Computed values

[r2SCAN meta-GGA] CrB-type nickel monoboride, under uniaxial strain of -4.5% in the [010] direction: maximum first-shell bond length around boron = 1.767 Å, ⟨ε⊥⟩ = 1.557 %
[WC] Sn3AsO4F3 (R3, rhombohedral): formation energy from the elements = -1.64 eV per atom
[DFT (PBEsol)] Si3C (P-3m1, trigonal): lowest zone-center optical phonon frequency (negative if imaginary) = 90.92 cm^-1
[DFT (PBEsol)] Pb3ZnSTe2Se (Pm, monoclinic): formation energy from the elements = -0.38 eV per atom
[rMS-RPBEl] alpha-elemental boron, under uniaxial strain of -1.5% in the [11-20] direction: volume = 7.2 Å^3/atom [observed: unstrained B (R-3m): volume = 7.32 Å³/atom (diffraction)]
[HSE06 hybrid DFT] ReOs (Pmma, orthorhombic): DOS within ~0.4 eV of EF = 0.523 states/eV per atom
[DFT-LDA] Sc2TiN2 (Immm): theoretical band gap = 0.00 eV
[optB88-vdW] SnNI (P4/nmm, tetragonal): lowest zone-center optical phonon frequency (negative if imaginary) = -59.08 cm^-1
[PET-MAD-S 1.6 (machine-learned potential)] stannite Cu2HgSnSe4 (I-42m): volume = 24.8 Å^3/atom [observed: volume = 24.25 Å³/atom (diffraction)]
[DFT (PBEsol)] SrYGa (P4/nmm, tetragonal) (remark: doubtful): room-temperature resistivity = 84.0 uOhm cm
[DFT-LDA] Ti5TaAl2C4 (P3m1, trigonal): theoretical band gap = 0.00 eV
[GLLB-SC] Cd6TeSe5 (P31m, trigonal): CBM effective mass = 0.09 m0
[DFT (PBEsol)] CaGa2Si2 (P63/mmc, hexagonal): ab-plane electron-phonon resistivity at room temperature = 36.61 uOhm cm, ρph(300 K) along c = 44.12 uOhm cm, electron-phonon coupling constant λ = 0.860, electron mean free path at room temperature = 4.742 nm
[HSE06 hybrid DFT] NbZr3C2N2 (Cmmm, orthorhombic): theoretical band gap = 0.00 eV
[DFT-LDA] Pd2Si3 (P63/mmc, hexagonal), under uniaxial strain of -1.2% in the [0001] direction: volume = 15.2 Å^3/atom
[rVV10] CaMgAsI (R-3m, rhombohedral), lattice parameters set to CaMgSbI values: lowest zone-center optical phonon frequency (negative if imaginary) = 33.08 cm^-1